First-principles data

cristobalite-type boron orthophosphate (No. 82) by DFT-r2SCAN -> V/N 10.5 A^3/atom; vs experiment: volume = 10.38 Å³/atom (diffraction)
TmHgPb (No. 189) by DFT-r2SCAN -> V/N 25.8 A^3/atom
Sr3NbSb3O (No. 62) by DFT-r2SCAN -> V/N 32.8 A^3/atom
KBi2ScO6 (R3) by DFT-r2SCAN -> V/N 14.3 A^3/atom
Al2TeS2 (No. 44) by r2SCAN+rVV10 -> V/N 24.6 A^3/atom
Y8C3I9 (No. 12) by r2SCAN+rVV10 -> V/N 28.7 A^3/atom
LiPb (No. 166) by r2SCAN+rVV10 -> V/N 21.9 A^3/atom; vs experiment: LiPb (Pm-3m): volume = 21.84 Å³/atom (diffraction)
Na2SiP2 (No. 72) by r2SCAN+rVV10 -> V/N 21.4 A^3/atom
Y2Ga2I (No. 194) by r2SCAN+rVV10 -> V/N 24.4 A^3/atom
BeGa2Se4 (No. 121) by DFT-r2SCAN -> V/N 22.5 A^3/atom
YSiCl (No. 164) by r2SCAN+rVV10 -> V/N 22.8 A^3/atom
Li2BaAs2 (No. 139) by r2SCAN+rVV10 -> V/N 21.7 A^3/atom
TlMo6S8 (R-3) by DFT-r2SCAN -> V/N 19.6 A^3/atom
Al4B6O15 (No. 146) by DFT-r2SCAN -> V/N 9.8 A^3/atom
Ca2NCl (R-3m) by DFT-r2SCAN -> V/N 18.9 A^3/atom
titanium diphosphide (No. 12) by DFT-r2SCAN -> V/N 15.5 A^3/atom